First-principles data

VFeO3 (R3c)
functional: DFT-PBEsol
remark: doubtful
Poisson's ratio (Hill): 0.387
v_L (polycrystal): 7.402 km s⁻¹
transverse elastic wave velocity in the polycrystal: 3.184 km s⁻¹
Debye temperature (elastic): 503.2 K

ZnInF6 (R-3), [0001]–[1-100] shear strain: +5.4%
functional: TM
N(E) within ~0.2 eV of E_F: 0.925 states/eV per atom

rhombohedral BiFeO3 (R3c), -1.5% uniaxial strain along [0001]
functional: DFT-HSE06
remark: without LO-TO splitting
maximum zone-center phonon frequency (no LO-TO splitting): 677 1/cm
measured: unstrained BiFeO3 (R3c): highest zone-centre phonon 598.84 cm⁻¹ (E mode, highest Raman-active mode)

TaNb2N3 (P31m)
functional: DFT-r2SCAN
N(E) within ~0.4 eV of E_F: 0.295 states/eV per atom

NbOCl2Br (C2/m), at 8 GPa
functional: PET-OMat-S+D3(BJ) (machine-learned potential)
remark: without LO-TO splitting
maximum zone-center phonon frequency (no LO-TO splitting): 469 1/cm

ZnAlPSe (R3m)
functional: PET-OMAD-S (machine-learned potential)
shear modulus (VRH average): 36.84 GPa
modulus of elasticity (Hill average): 94.57 GPa
C11: 129.1 GPa
C12: 47.93 GPa
C13: 40.28 GPa
C33: 139.8 GPa

TaIr (P4/mmm)
functional: DFT-r2SCAN
N(E) within ~0.2 eV of E_F: 0.705 states/eV per atom
Fermi-surface average of v_F: 6.581 10⁵ m/s

GeGa2O4 (Ama2), under biaxial strain of -1% in the (010) plane
functional: MACE-MPA-0 (machine-learned potential)
strain energy per atom: 1.123 meV atom⁻¹
mean in-plane stress (negative in compression): -1.170 GPa

V3Ru (Immm)
functional: optPBE-vdW
computed E_gap: 0.00 eV

LiMgTeI (P3m1)
functional: PET-OMAD-S (machine-learned potential)
cell volume per atom: 29.7 Å3/atom

Cu4TiSe4 (I-42m)
functional: DFT-r2SCAN
computed lowest direct band-gap energy E_dir: 1.727 eV
measured: Cu4TiSe4 (cubic, sulvanite-related 2x2x2 superstructure, F-43c): smallest direct gap 1.31 eV (powder, diffuse reflectance)

AlSnSbTe4 (R3m)
functional: r2SCAN+rVV10
cell volume per atom: 30.4 Å3/atom